compound, symmetry, system, experiment, method, remark, mean atomic volume [Å^3/atom]
tetragonal GeNb2C2Sn, I-4m2, -, -, PBEsol, -, 17.3
monoclinic gold(III) chloride, P21/c, "biaxial ε_∥ = -1%, (001) plane", unstrained AuCl3 (P21/c): volume 26.81 Å³/atom (diffraction), r2SCAN+D3(BJ), -, 25.7
tetragonal Ni2Pt3Fe2, I4mm, -, -, EAM (force field), doubtful: it relaxed to a cell whose proportions differ from the given one's by over 8%, 12.3
monoclinic Pt4SrSb6, C2/c, -, -, r²SCAN, -, 24.5
tetragonal triuranium silicide, -, -, volume 19.77 Å³/atom (diffraction), r2SCAN-L, -, 19.4
tetragonal Hg2Mg2Sr, I4/mmm, -, -, HISS, -, 27.0
orthorhombic AlCaNO, Pca21, -, -, HSE06, -, 13.2
orthorhombic SnPb3S4, Pmn21, -, -, MACE-MPA-0 (machine-learned potential), -, 27.0